Computed values

compound; space group; system; theory; result; experimental value
cubic Li3Cu3P2Se8; I-43m; -; r2SCAN+rVV10; "density 4.46 g/cm³; energy above the lowest-energy combination of other phases 89 meV/atom; atomization energy per atom 3.35 eV atom⁻¹"; -
beta-beryllium nitride; -; (10-10) face; r2SCAN; valence band maximum below the vacuum level 5.16 eV; -
Cs2S6O19; P-1; -; r2SCAN+rVV10; cell volume per atom 15.8 Å^3/atom; -
orthorhombic gadolinium zirconate; Amm2; -; r2SCAN; cell volume per atom 13.3 Å^3/atom; -
cubic Mn2WSi; Fm-3m; compare: mixture; RPBE against the same mixture relaxed again; E_RPBE(compound) − E_RPBE(competing-phase mixture) 5 meV/atom; -
rhombohedral Hf7B10N2; R-3m; -; r2SCAN; "density 11.81 g/cm³; energy above the lowest-energy combination of other phases 10 meV/atom; atomization energy per atom 7.34 eV atom⁻¹; total DOS at the Fermi energy 0.12 per eV per atom"; -
α-tungsten carbide; -; -; r2SCAN; "density 15.61 g/cm³; atomization energy per atom 7.97 eV atom⁻¹; total DOS at the Fermi energy 0.136 per eV per atom"; density = 15.77 g/cm³ (hexagonal, X-ray density), cohesive energy = 8.31 eV per atom (hexagonal, atomization energy from thermochemical data at 298 K)
hexagonal Ta3AsS6; P6322; -; r2SCAN+rVV10; "shear modulus G 57 GPa; tensile modulus 141 GPa"; -
monoclinic CaLa2Y2W2O12; C2/m; -; r2SCAN; enthalpy of formation -3.27 eV atom⁻¹; -
triclinic Nb2TeSe3I4; P1; -; r2SCAN+D4; density 5.52 g/cm³; -
trigonal Mg4Au2O3; P-3m1; -; r2SCAN; "shear modulus G 63 GPa; tensile modulus 162 GPa"; -
trigonal Ni2In3; P-3m1; -; r2SCAN; enthalpy of formation -0.22 eV atom⁻¹; formation enthalpy = -104 kJ/mol (at 298 K)
orthorhombic Fe2RhBO6; Pna21; -; r2SCAN+U; "calculated smallest direct gap 1.65 eV; calculated band gap including spin-orbit coupling 1.62 eV"; -
monoclinic InO(NO3); P21/c; -; rev-vdW-DF2; cell volume per atom 13.3 Å^3/atom; -
orthorhombic Li3TlTiSe4; Pnma; -; derived from HSE06, and from the study of doping limits (r2SCAN+rVV10, against HSE06's band edges); width of the Fermi-level window between the doping limits 1.20 eV; -
rhombohedral CeSc3In4(BO3)8; R-3; (01-12) face; r2SCAN; surface formation energy 0.88 J m-2; -